Na2HgPb (space group Cmcm) by r²SCAN → volume 28.8 Å³/atom
HgBeS2 (space group I-42d) by r²SCAN → volume 19.2 Å³/atom
Sr3GeN (space group Pnma) by r²SCAN → volume 27.1 Å³/atom
In3SbTe2 (space group P-3m1) by r2SCAN+rVV10 → volume 29.0 Å³/atom
TlFeS2 (space group P4_2/mmc) by r2SCAN+rVV10 → volume 22.2 Å³/atom; vs experiment: TlFeS2 (C2/m): volume = 23.69 Å³/atom (diffraction)
K2TlPO4 (space group Imm2) by HSE06 → volume 17.8 Å³/atom
ThIrSe (space group P4/nmm) by r²SCAN → volume 23.2 Å³/atom
Li2InSn (space group P4/mmm) by r2SCAN+rVV10 → volume 19.4 Å³/atom